tetragonal CdPb3O4 [P4mm, #99] was studied in MACE-MPA-0+D3(BJ) (machine-learned potential), where its elastic stiffness c11 equals 61.45 GPa, its elastic stiffness c12 equals 63.18 GPa, its elastic stiffness c13 equals 18.18 GPa, its elastic stiffness c33 equals 24.11 GPa and its elastic stiffness c44 equals 10.04 GPa. alpha-lithium antimonide (at 4.5 GPa) was studied in PBE+D3, where its theoretical electronic band gap equals 0.2 eV. Measurements on Li3Sb (hexagonal, P63/mmc) find a band gap of 1.0 eV (n-type photocathode). Within GGA-PBEsol, B2 AlNi [Pm-3m, #221] is found to have an average volume per atom of 12 Å3/atom. In experiments on it, the volume is 11.96 Å³/atom (diffraction). NaCl-type strontium sulfide was studied in GGA-PBEsol, where its theoretical Eg (direct) equals 2.770 eV. As measured, it has a smallest direct gap of 4.83 eV (NaCl structure, 2 K, at X). cubic Co2CuSn [F-43m, #216] (at 1.5 GPa) was studied in r²SCAN, where its theoretical electronic band gap equals 0.0 eV. Within revPBE, trigonal GeSi3 [P3m1, #156] (at 2 GPa) is found to have a theoretical electronic band gap of 0.4 eV. Within MACE-MPA-0+D3(BJ) (machine-learned potential), rhombohedral Na2NbPO6 [R32, #155] (remark: without LO-TO splitting) is found to have a top zone-centre optical mode of 1179 cm-1. SrCaO2 [P-6m2] (+2% uniaxial strain along [1-100]) was studied in PET-OMAD-S+D3(BJ) (machine-learned potential), where its average volume per atom equals 15 Å3/atom. Within GGA-PBEsol, monoclinic MgZnO2 [Cm, #8] (under biaxial strain of +3% in the (001) plane, other dimensions fixed) is found to have an effective mass of electrons of 0.25 m_e. CaPbTi2O6 [I4mm] was studied in mBJ (remark: doubtful), where its effective mass of electrons equals 1.17 m_e. rhombohedral TiBiFe2O6 [R3, #146] was studied in CHGNet 0.3.0 (machine-learned potential) (remark: without LO-TO splitting), where its top zone-centre optical mode equals 587 cm-1. monoclinic Nb3VO8 [P2/m, #10] ((001)-plane biaxial strain: -3%) was studied in GGA-PBE, where its average volume per atom equals 11 Å3/atom. tetragonal CaPdF4 [I4/mcm, #140] was studied in GGA-PBE, where its effective mass of electrons equals 1.65 m_e. CrVS4 [P-6m2] was studied in PBE+D3(BJ), where its lattice parameter a equals 3.074 Å, its length of lattice vector c equals 11.69 Å, its density equals 4.013 g/cm3, its average distance from each atom to its closest neighbor equals 2.310 Å, its shortest V nearest-neighbour distance equals 2.328 Å and its longest V bond length in the first coordination shell equals 2.328 Å. Within GGA-PBEsol, cubic perovskite lead metastannate (at 6 GPa) is found to have an average volume per atom of 13 Å3/atom. In the lab, PbSnO3 (Fd-3m) at ambient pressure shows a volume of 15.39 Å³/atom (diffraction). Within r²SCAN, Li2S [Pn-3m] is found to have an average volume per atom of 24 Å3/atom. Experimentally, Li2S (Fm-3m) has a volume of 15.62 Å³/atom (diffraction). tetragonal TaW4GeSi9 [I4mm, #107] was studied in PW91, where its density of electronic states g(E) within roughly 0.4 eV on either side of the Fermi level equals 0.194 states/eV per atom. Si3GeSn2 [Imm2] was studied in GFN1-xTB (tight binding), where its lowest Γ-point phonon frequency excluding acoustic modes (imaginary reported as negative) equals 10.11 cm-1. Within LDA, rhombohedral Mn3SnN [R-3m, #166] ((0001)-plane biaxial strain: +0.8%) is found to have a density of electronic states g(E) within roughly 0.4 eV on either side of the Fermi level of 0.625 states/eV per atom and a largest local spin magnetic moment μ_spin of 2.980 Bohr magnetons. Measurements on unstrained Mn3SnN (Pm-3m) find an ordered moment of 2.5 μB (powder, for Mn, 250 K, neutron diffraction). zinc silicate-II ((001)-plane biaxial strain: -1.5%) was studied in r²SCAN, where its lattice parameter a equals 6.919 Å, its length of lattice vector c equals 6.582 Å, its density equals 4.698 g/cm3, its average distance from each atom to its closest neighbor equals 1.729 Å, its shortest Si nearest-neighbour distance equals 1.637 Å and its longest Si bond length in the first coordination shell equals 1.637 Å. Measurements on unstrained Zn2SiO4 (I-42d) find a = 7.007, c = 6.464 Å (diffraction structure refinement). Measurements on unstrained Zn2SiO4 (willemite, R-3) find a density of 4 g/cm³ (specific gravity). gamma′-WCo3 was studied in GGA-PBEsol, where its net magnetic moment μ equals 0.1 Bohr magnetons per atom. Within MACE-MPA-0 (machine-learned potential), orthorhombic HgZn2SSe2 [Imm2, #44] is found to have a Hill shear modulus of 20.85 GPa and a polycrystalline Young's modulus (Hill) of 55.38 GPa. Within GGA-PBEsol, rhombohedral InAl3O6 [R3, #146] is found to have a ΘD (elastic) of 747.6 K. Within MACE-MPA-0 (machine-learned potential), trigonal AgCuAl [P3m1, #156] (at 9 GPa) is found to have an average volume per atom of 14 Å3/atom.